Simulation summary

YMgCI (P-3m1) by a calculation of effective masses (r²SCAN on HSE06+D3's structure, without spin-orbit coupling) => m<sub>h</sub>* along the lightest direction 0.45 mₑ, m<sub>h</sub>* along the heaviest direction 2.30 mₑ, DOS effective mass m<sub>d</sub>* for holes 1.40 mₑ, energy separation to the next band at the valence band maximum 0.00 eV, minimum splitting between the top two valence bands near the VBM 0.00 eV
Ac2Hg2InGa5 (P-4m2) by linear response in PBEsol => λ 0.24
Sc<sub>2</sub>CuAl (Fm-3m) by r²SCAN+rVV10 => formation energy from the elements -0.35 eV atom⁻¹
Ag<sub>2</sub>IrNbS<sub>4</sub> (R3m) by r²SCAN+rVV10 => formation energy from the elements -0.64 eV atom⁻¹
CdHSCl (Pmn2<sub>1</sub>) by r2SCAN meta-GGA => total magnetic moment per atom 0.00 μ_B/atom
HgMo<sub>3</sub>Te<sub>2</sub>Se<sub>4</sub> (P-6m2) by r²SCAN+rVV10 => V/N 22.9 Å3/atom
ringwoodite (Mg<sub>2</sub>SiO<sub>4</sub>) by HSE06 hybrid DFT => V/N 9.3 Å3/atom; vs lab value: volume 9.36 Å³/atom (diffraction)
InTiTaO<sub>6</sub> (P4<sub>2</sub>nm) by HSE06 hybrid DFT => V/N 11.6 Å3/atom